Benchmark for C5H2Br2S3 (P21/c)

Volume
- measured: 17.59 Å³/atom (120 K, diffraction)
- calculated, r²SCAN+rVV10: 17.28 Å³/atom